DFT results

According to DFT (LDA), GdN in Fm-3m has a computed band gap of 0.00 eV. When GdN (Fm-3m) is measured, the band gap is 0.95 eV (film, 95 nm, optical absorption).

At the GW (G0W0 from PBE) level, the sodium lithium niobium oxide NaLiNb2O6 in R3, #146 shows a computed band gap of 4.62 eV.

At the hybrid DFT (HSE06) level, the (010) face of cotunnite-type CaH2 in Pnma, #62 (7.1-Å-thick slab) (remark: doubtful: the step to a band edge, which was taken from another method's bands, may not hold here) shows a computed band gap of 3.90 eV.

According to DFT-PBEsol, the (110) face of strontium copper nitride SrCu2N2 in P2/m, #10 (5.0-Å-thick slab) has a computed band gap of 0.00 eV.